MgMnSe2 in P-4m2, #115, (001) slab, terminated by half a layer of Mg, with Se beneath, from the bulk band edges by r²SCAN+rVV10 -> valence band maximum below the vacuum level 7.33 eV
CuInGeSe4 in I-4, #82, Nd substituting for In, under the most favorable growth conditions for the defect by r²SCAN+rVV10 with HSE06 band edges -> ΔH_f (E_F = E_VBM + E_g/2) 1.81 eV
ThSiSe in I4/mmm, #139, (101) slab, Si-terminated, with Se beneath and, on the other side, Se-terminated, with Th beneath by r²SCAN -> average surface energy of the two slab faces 1.17 J/m2, mean direction-averaged surface stress (tensile positive) 1.7 N/m
Ca4SiN4 in P21/c, Ca vacancy, site 4e at 0.35 0.65 0.23 by r²SCAN with HSE06 band edges -> E_ZPL (electron capture, initial charge -1) 1.28 eV, lattice relaxation energy for electron capture by the -1 charge state 0.70 eV, average phonon energy for electron capture in charge state -1 64 meV, lower bound on the electron–phonon coupling strength (Huang–Rhys S) for electron capture at defect charge -1 11.0, configuration-coordinate crossing-point barrier for electron capture by the -1 charge state 0.12 eV, peak emission energy E_em for electron capture at charge -1 (if radiative) 0.58 eV
olivine NaYGeO4, (110) slab, terminated by 2 O, with GeO2 beneath, from the bulk band edges by HSE06 -> valence band maximum below the vacuum level 7.66 eV
hexagonal calcium monoaluminate by r²SCAN -> atomic volume 12.8 Å^3/atom; vs experimental value: CaAl2O4 (P21/c): volume 12.76 Å³/atom (diffraction)
Sc5AsSe4 in Immm, #71, (011) slab, terminated by half a layer of Sc, with Se, Sc, Se, Sc and As beneath by r²SCAN -> surface energy γ 0.82 J/m2
lithium orthoplumbate (Li4PbO4) in Cmcm, #63, (111) slab, O-terminated, with 3 Li beneath, from the bulk band edges by HSE06 -> valence band maximum below the vacuum level 6.96 eV
Mn0.75Co0.25Pt3 in Pm-3m, random alloy by r²SCAN -> enthalpy of mixing 7.0 meV atom⁻¹, ΔH_mix/[x(1 − x)] 0.150 eV per shared site, net spin magnetization 1.09 μ_B/atom, D_calc 17.93 g/cc, deviation from Vegard's law, (V − V_Vegard)/V_Vegard 0.1 %
diamond-cubic Ge in Fd-3m, Ga on Ge's site next to Sb on Ge's site by HSE06 -> complex binding energy (energy released on pairing) for p-type limit, E_F = E_v 0.43 eV, complex binding energy (energy released on pairing) for E_F = E_v + E_g/2 0.43 eV, complex binding energy (energy released on pairing) for n-type limit, E_F = E_c 0.43 eV, complex binding energy (energy released on pairing) for neutral pair from neutral constituents 1.18 eV
ordered MgSe0.5S0.5 in R-3m, #166, Cl substituting for S by r²SCAN with HSE06 band edges -> (1+/0) defect level above the top of the valence band 2.88 eV, (1+/0) defect level below the bottom of the conduction band 0.02 eV
B2 ruthenium monoaluminide, dilute Ca dopant by r²SCAN (remark: it replaces Al) -> enthalpy of solution at saturation 2.33 eV, ΔV on adding the solute 10.1 Å³ per solute atom, strongest impurity–vacancy binding energy (vacancy on a neighbouring site) 0.63 eV
bixbyite diindium trioxide in Ia-3, #206, complex of N substituting for O and an O-site vacancy by HSE06 (remark: the host may rearrange around N_O–v_O(+6); N_O–v_O(+6) may not be converged) -> total spin moment for q = +6 1 μB
ZnBe3Se4 in P-43m, #215, single Be ↔ Zn site swap, charge: 0 by r²SCAN -> swap energy ΔE_swap for two nearby atoms -0.13 eV
Cu2CdSiTeSe3 in Cm, P on Si's site, in the growth that favours it most by r²SCAN with HSE06 band edges -> formation energy (charge +1, Fermi level at VBM) 0.98 eV, formation energy (charge 0, Fermi level at VBM) 1.91 eV, formation energy (charge -1, Fermi level at VBM) 3.20 eV
InGa2Sb3 in Cc, Si on Ga's site, site 4a at 0.0 0.42 -0.0 by DD-RSH-CAM -> (1+/0) defect level above the top of the valence band 0.74 eV, (1+/0) defect level below the bottom of the conduction band 0.00 eV